Simulation summary

SevenNet-l3i5 (machine-learned potential) gives a neutral Al vacancy (site 1 of 2) in Al2GaSb3 (P3m1) (24-atom cell, from the pure elements) a formation energy E_f of 1.3 eV.
DFT (PBE) predicts that a neutral N vacancy (site 2 of 4) in GaIn3N4 (P3m1) (32-atom cell) has an average outward relaxation of the first-neighbor shell around the defect of -0.058 Å and a maximum host-atom displacement of 0.074 Å.
HSE06@PBE gives a 2D sheet of α-GeS (1 layer) a conduction band minimum below the vacuum level of 3.0 eV. In experiments on GeS (Pnma), the electron affinity is 4.11 eV (photoemission ionisation energy minus band gap).
DFT (PBEsol) gives an Al3Ni2Pt(1 0 0) slab (Cmmm) (4.1 Å film) a vacuum work function of 4.9 eV.
DFT (PBE) predicts that RuMo (P-6m2) has an average DOS within approximately ±0.2 eV of the Fermi level of 0.896 states/eV per atom and an average Fermi velocity of 5.182 10⁵ m/s.
DFT (PBE) predicts that an In-on-Si substitution (4-fold site) in GeSi5N8 (R-3m) (1 in 20) (remark: doubtful) has a ΔE_sub of 4.7 eV.
MACE-MPA-0 (machine-learned potential) predicts that NiPdCoRuSi8 (Cm) has an E_form of -0.3 eV atom⁻¹.
DFT (PBEsol) gives a TiWHf2C4(0 1 0) slab (C2/m) (7.9 Å film) (remark: doubtful: it includes the strain energy of another functional's geometry) a γ_surf of 3.5 J m-2.
PET-OMat-S (machine-learned potential) predicts that orthorhombic IrSi has a volume of 15 Å³ per atom. Measurements on it find a volume of 13.99 Å³/atom (diffraction).
MACE-MPA-0 (machine-learned potential) predicts that neutral Hf on the Ti site in TiHfSi4 (P21/m) (24-atom cell, from the pure elements) has a formation energy E_f of 0.0 eV.
optB88-vdW gives a MoTiN(1 0 0) slab (I-4m2) (4.2 Å film) (remark: doubtful: it includes the strain energy of another functional's geometry) a γ_surf of 2.0 J m-2.
DFT-LDA gives AlBN2 (P-6m2) (remark: doubtful: the cell and its end members may not have kept one structure) an enthalpy of mixing ΔH_mix from the P-6m2 end members BN and AlN of 722.8 meV/atom.
SevenNet-l3i5+D3(BJ) (machine-learned potential) gives a ZnMgO2(0 1 0) slab (Cmmm) (3.9 Å film) a γ_surf of 3.3 J m-2.
r²SCAN+D3(BJ)-ATM gives a neutral La vacancy (8-fold site) in La2Cl3I3 (Amm2) (24-atom cell, from the pure elements) (remark: doubtful: it includes the strain energy of another functional's geometry) a formation energy E_f of 9.1 eV.
r2SCAN meta-GGA gives C49 HfSi2 (Cmcm) an average DOS within approximately ±0.4 eV of the Fermi level of 0.241 states/eV per atom.
DFT-LDA gives BiInSe3 (C2/m) a volume of 26 Å³ per atom.